{"formula": "monoclinic In4SSeTe4", "sg": "Cm, monoclinic", "xc": "optB88-vdW", "mean atomic volume [Å3/atom]": 30.5}
{"formula": "tetragonal Pt5NiPdSi2", "sg": "I-4m2, tetragonal", "case": "(001) in-plane biaxial strain of +0.5%", "xc": "PET-MAD-S 1.6 (machine-learned potential)", "mean atomic volume [Å3/atom]": 16.0}
{"formula": "tetragonal MgSn3O4", "sg": "I4mm, tetragonal", "xc": "SevenNet-0+D3(BJ) (machine-learned potential)", "mean atomic volume [Å3/atom]": 17.7}
{"formula": "orthorhombic BaSrAu3Al4As", "sg": "Pmm2, orthorhombic", "xc": "HSE06 hybrid DFT", "mean atomic volume [Å3/atom]": 22.1}
{"formula": "tetragonal Y2In2Ge2N", "sg": "I4/mmm, tetragonal", "xc": "r2SCAN meta-GGA", "mean atomic volume [Å3/atom]": 21.5}
{"formula": "Cd4S2SeTe", "sg": "P-4m2", "xc": "r2SCAN meta-GGA", "mean atomic volume [Å3/atom]": 28.6}
{"formula": "triclinic C4N5S3", "sg": "P-1, triclinic", "xc": "r²SCAN+D3(BJ)-ATM", "mean atomic volume [Å3/atom]": 13.7, "experiment": "volume = 13.91 Å³/atom (293 K, diffraction)"}
{"formula": "monoclinic barium pyrophosphate (Ba2P2O7)", "sg": "C2/m, monoclinic", "xc": "HSE06 hybrid DFT", "mean atomic volume [Å3/atom]": 16.7, "experiment": "Ba2P2O7 (Pnma): volume = 16.33 Å³/atom (298 K, diffraction)"}
{"formula": "La2Zr2O7", "sg": "Fd-3m", "case": "-1.2% biaxial strain in the (111) plane", "xc": "r2SCAN meta-GGA", "mean atomic volume [Å3/atom]": 14.2, "experiment": "unstrained La2Zr2O7 (Fd-3m): volume = 14.35 Å³/atom (diffraction)"}
{"formula": "trigonal W2MoSiC4", "sg": "P3m1, trigonal", "case": "(0001) in-plane biaxial strain of -2%", "xc": "DFT (PBEsol)", "mean atomic volume [Å3/atom]": 11.6}
{"formula": "AlN", "sg": "Fm-3m", "case": "-2% uniaxial strain along [110]", "xc": "PET-MAD-S 1.6 (machine-learned potential)", "mean atomic volume [Å3/atom]": 8.1, "experiment": "unstrained AlN (P63mc): volume = 10.43 Å³/atom (diffraction)"}
{"formula": "Ba2Ag2S2Se", "sg": "C2/m", "xc": "OFR2", "mean atomic volume [Å3/atom]": 27.5}
{"formula": "trigonal SnSeO", "sg": "P3m1, trigonal", "xc": "rev-vdW-DF2", "mean atomic volume [Å3/atom]": 18.3}
{"formula": "cubic NbNi2Sn", "sg": "Fm-3m, cubic", "xc": "r2SCAN meta-GGA", "mean atomic volume [Å3/atom]": 14.5, "experiment": "volume = 14.58 Å³/atom (diffraction)"}
{"formula": "monoclinic Rb3RhClF5", "sg": "Cm, monoclinic", "xc": "r²SCAN+SOC", "mean atomic volume [Å3/atom]": 23.6}
{"formula": "Ti3Ni3PtAs4", "sg": "Cm", "xc": "r2SCAN meta-GGA", "mean atomic volume [Å3/atom]": 16.4}
{"formula": "monoclinic CsKI2O6", "sg": "Pm, monoclinic", "case": "(001) in-plane biaxial strain of +0.75%", "xc": "r2SCAN meta-GGA", "mean atomic volume [Å3/atom]": 19.3}
{"formula": "orthorhombic Zn2AlNO2", "sg": "Cmc21, orthorhombic", "xc": "SevenNet-0+D3(BJ) (machine-learned potential)", "mean atomic volume [Å3/atom]": 11.6}
{"formula": "Rb2SnSe2O8", "sg": "R-3m", "xc": "OFR2", "mean atomic volume [Å3/atom]": 15.9}
{"formula": "monoclinic P2AsSe2", "sg": "C2/m, monoclinic", "xc": "r²SCAN+D3(BJ)", "mean atomic volume [Å3/atom]": 21.8}
{"formula": "monoclinic bismuth monosulfide (BiS)", "sg": "C2/m, monoclinic", "xc": "HSE06+D3(BJ)", "mean atomic volume [Å3/atom]": 26.0}
{"formula": "A15 V3Ir", "sg": "Pm-3n", "case": "-1.2% biaxial strain in the (110) plane", "xc": "r2SCAN meta-GGA", "mean atomic volume [Å3/atom]": 13.3, "experiment": "unstrained V3Ir (Pm-3n): volume = 13.70 Å³/atom (diffraction)"}
{"formula": "tetragonal YPdAl5", "sg": "P4/mmm, tetragonal", "case": "+1% uniaxial deformation along [100]", "xc": "HSE06 hybrid DFT", "mean atomic volume [Å3/atom]": 18.3}
{"formula": "orthorhombic YCuAlGa", "sg": "Cmc21, orthorhombic", "xc": "MS-B86bl", "mean atomic volume [Å3/atom]": 17.9}
{"formula": "rhombohedral ZnPb4S5", "sg": "R-3m, rhombohedral", "xc": "DFT (PBEsol)", "mean atomic volume [Å3/atom]": 23.5}
{"formula": "cubic Li3Zn", "sg": "Fm-3m, cubic", "xc": "HSE06 hybrid DFT", "mean atomic volume [Å3/atom]": 16.7}
{"formula": "trigonal Ce2HfO6", "sg": "P-3m1, trigonal", "xc": "MACE-MPA-0 (machine-learned potential)", "mean atomic volume [Å3/atom]": 12.7}
{"formula": "trigonal Mo3IrPtAl3", "sg": "P3, trigonal", "case": "ordered, space group P3, 58% unlike pairs", "xc": "MACE-MPA-0 (machine-learned potential)", "mean atomic volume [Å3/atom]": 15.0}
{"formula": "trigonal PbInAlF6", "sg": "P312, trigonal", "xc": "rMS-RPBEl", "remark": "doubtful: it relaxed to a cell whose proportions differ from the given one's by over 8%", "mean atomic volume [Å3/atom]": 19.9}
{"formula": "monoclinic Ga5AlN2As4", "sg": "Cm, monoclinic", "case": "-3% uniaxial deformation along [001]", "xc": "DFT (PBEsol)", "mean atomic volume [Å3/atom]": 18.0}
{"formula": "tetragonal Ce2PdIn8", "sg": "P4/mmm, tetragonal", "case": "+1.5% uniaxial deformation along [100]", "xc": "PET-OMat-S (machine-learned potential)", "mean atomic volume [Å3/atom]": 25.3}
{"formula": "trigonal Hg3Zn3Se5Te", "sg": "P3m1, trigonal", "xc": "SevenNet-l3i5 (machine-learned potential)", "mean atomic volume [Å3/atom]": 28.1}